Simulation summary

revPBE predicts that hexagonal close-packed rhodium metal has a mean density of states in a window of roughly ±0.2 eV centred on EF of 1.761 states/eV per atom and an average vF of 3.832 10⁵ m/s. PBE gives TaW5 (P2/m, monoclinic) a calculated band gap Eg of 0.0 eV. LDA gives cobalt aluminide (R-3m, rhombohedral) (biaxial ε∥ = -0.5%, (0001) plane) a mean density of states in a window of roughly ±0.2 eV centred on EF of 0.918 states/eV per atom, an average vF of 2.577 10⁵ m/s, a spin polarization near EF of -39.16 % and a largest local magnetic moment (spin contribution) of 1.245 Bohr magnetons. MS2 predicts that ordered Sn0.5Si0.5O2 (P321, trigonal) has a hole effective mass mh* harmonically averaged over directions of 1.538 m₀. Experimentally, SiO2 (P42/mnm) has an optical gap of 8.75 eV (single crystal, 290 K, optical absorption threshold). PBE0@PBE predicts that α-quartz silicon dioxide (P3221, trigonal) has a calculated lowest direct bandgap of 8.869 eV. PBE gives HfMoN2 (Imm2, orthorhombic) (uniaxial [100] strain of -1.5%) a volume of 11 Å³/atom. PET-MAD-S 1.6 (machine-learned potential) gives Hf4ZrCN4 (R3m, rhombohedral) a volume of 12 Å³/atom. HSE06@PBE gives Ba2ZrHfO6 (P4/mmm) a calculated band gap Eg of 5.2 eV. PBE+D4 gives In2AlAsSb2 (Imm2, orthorhombic) (biaxial ε∥ = +2.4%, (100) plane) a volume of 32 Å³/atom. LAK predicts that CdSnPAs (R3m, rhombohedral) has a mean density of states in a window of roughly ±0.2 eV centred on EF of 0.158 states/eV per atom and an average vF of 3.303 10⁵ m/s. r²SCAN gives Sr3Nb2S7 (C2/m) (at 1.5 GPa) a volume of 23 Å³/atom. Experimentally, KNbO3 (P4mm) has a volume of 12.98 Å³/atom (diffraction). PBEsol gives potassium niobium oxide (Pm-3m, cubic) a volume of 13 Å³/atom. Measurements on In2O3 (Ia-3) find an optical gap of 3.75 eV (undoped). GW (G0W0 from PBE) gives In2O3 (P-3m1) a calculated lowest direct bandgap of 1.058 eV. Experiment gives unstrained AgCl (Fm-3m) a smallest direct gap of 5.1 eV (roughly, at an unstated temperature, from the absorption edge). PBE0@PBE gives rock-salt AgCl (Fm-3m) (+3% uniaxial strain along [001], other dimensions held) a calculated lowest direct bandgap of 4.846 eV. r²SCAN+rVV10 gives silicon carbide (P-6m2, hexagonal) (uniaxial [1-100] strain of -1%) an E_strain of 2.167 meV per atom and a longitudinal stress in uniaxial tension (+) or compression (−) of -4.914 GPa. PBE gives lead indium niobate (P4/mmm, tetragonal) (remark: doubtful) a hole effective mass mh* harmonically averaged over directions of 0.687 m₀.